First-principles data

With LDA+U, we obtain for WSnYbO6 (P4mm) a volume of 13.0 Å³ per atom.
With DFT (PBEsol), we obtain for Y2Sc5N7 (Immm) (+3% shear strain between [010] and [001]) a density of states within about 0.4 eV of the Fermi level of 0.043 states/eV per atom, an energy relative to the unstrained cell of 4.973 meV/atom and a shear stress of 4.385 GPa.
With r2SCAN meta-GGA, we obtain for NbZrHf2O8 (Amm2) ([001]–[010] shear strain: +1.5%) a calculated band gap of 0.00 eV.
Calculations on RhCoRu2 (Pmm2) with PET-OMat-S (machine-learned potential) (remark: not the ground state) yield a bulk modulus of 232 GPa.
Calculations on B2NP (P-6m2) with optB86b-vdW yield a calculated smallest direct gap of 0.503 eV.
With HSE06 hybrid DFT, we obtain for spinel Cr2CoO4 a net magnetic moment of 0.43 μB per atom. Experimentally, Cr2CoO4 (Fd-3m) has a saturation moment per atom of 0.0257 μB (spinel, 0 K).
Calculations on NiPtFe2 (I4/mmm) (in the Fe2CoNi lattice) with DFT (PBEsol) yield a density of states within about 0.2 eV of the Fermi level of 0.644 states/eV per atom, a mean Fermi velocity of 3.834 10⁵ m/s, a spin polarisation near the Fermi level of -5.86 %, a largest spin moment on one atom of 2.533 μB, a Drude plasma energy (mean over directions) of 5.750 eV and a Drude plasma energy (in the basal plane) of 5.908 eV.
With DFT (PBE), we obtain for NiNaKF4 (Fmm2) (under 5 GPa pressure) a mean electron effective mass of 8.93 electron masses.
With DFT (PBEsol), we obtain for ScLuO3 (P3m1) a calculated smallest direct gap of 4.152 eV.
With DFT (PBEsol), we obtain for In4PAs3 (R3m) (remark: without LO-TO splitting) a highest zone-center phonon frequency of 307 cm⁻¹.
With DFT (PBE), we obtain for MoW2O9 (Cmmm) (under 10 GPa pressure) (remark: doubtful) a hole mass (harmonic mean over directions) of 1.934 m_e.
Calculations on Al2Sc3N5 (Immm) with DFT (PBEsol) yield a longest distance from Sc to its first shell of neighbours of 2.220 Å.
With r2SCAN meta-GGA, we obtain for SbFeO3 (P4mm) a mean electron effective mass of 1.88 electron masses.
Calculations on Ni6PSn2 (P-62m) with DFT-LDA yield a calculated band gap of 0.00 eV.
Calculations on SnSi4C5 (I-4m2) ([110]–[001] shear strain: +1.12%) with GFN1-xTB (tight binding) yield a calculated smallest direct gap of 2.145 eV.
Calculations on GaAlN2 (P3m1) with DFT (PBE) yield a calculated smallest direct gap of 2.696 eV.
With DFT (PBEsol), we obtain for Hf2SnSiO8 (Pmmn) a density of 7.872 g/cm³, a mean distance to the nearest neighbour of 1.913 Å, a lattice constant a of 6.546 Å, a lattice constant b of 6.596 Å and a lattice constant c of 6.172 Å.
Calculations on GaRu2P (P21) (uniaxial [001] strain of -3%) with DFT (PBEsol) yield an energy relative to the unstrained cell of 6.991 meV/atom and a uniaxial stress, positive in tension of -5.412 GPa.
With DFT (PBE), we obtain for Ni3PtCo3Fe (P-4m2) a formation energy of -0.04 eV per atom.
With HSE06@PBE, we obtain for InLi2LaO4 (C2/m) (under 10 GPa pressure) a calculated smallest direct gap of 4.594 eV.
Calculations on zircon-type LuPO4 with MACE-MPA-0+D3(BJ) (machine-learned potential) yield a volume of 11.4 Å³ per atom. Experiment gives it a volume of 11.40 Å³/atom (diffraction).
With DFT (PBE), we obtain for CsSnClI2 (Pmmm) (-1.5% uniaxial strain along [010]) a mean electron effective mass of 0.81 electron masses.
Calculations on In2TeS (Fmmm) with r²SCAN+rVV10 (remark: doubtful: it includes the strain energy of another functional's geometry) yield a formation energy of -0.43 eV per atom.
With DFT (PBEsol), we obtain for CrB-type YbSi (Cmcm) a lowest optical phonon at the zone centre (negative if imaginary) of 92.88 cm⁻¹.
With vdW-DF, we obtain for ZrNbN2 (P3m1) a density of states within about 0.2 eV of the Fermi level of 0.738 states/eV per atom and a mean Fermi velocity of 2.768 10⁵ m/s.
Calculations on CuS (P42/mmc) ((001) plane strained biaxially by +1%) with revPBE yield a calculated band gap of 0.00 eV.
With DFT-LDA, we obtain for TaYO4 (P-4m2) a hole mass (harmonic mean over directions) of 1.358 m_e.
Calculations on NbTiGe2 (Pmm2) with DFT (PBE) yield a formation energy of -0.34 eV per atom.
With r2SCAN meta-GGA, we obtain for TiZrPb2O6 (Amm2) a calculated band gap of 3.14 eV.
With DFT (PBE), we obtain for ZnCaF2I2 (R-3m) a volume of 34.8 Å³ per atom.
Calculations on ThCr2Si2-type Pd2SrSb2 (I4/mmm) with DFT-LDA yield a density of states within about 0.2 eV of the Fermi level of 0.389 states/eV per atom.
Calculations on CuAu2ClBr2 (P3m1) with PBE+D3(BJ) (remark: doubtful) yield a density of states within about 0.2 eV of the Fermi level of 0.282 states/eV per atom.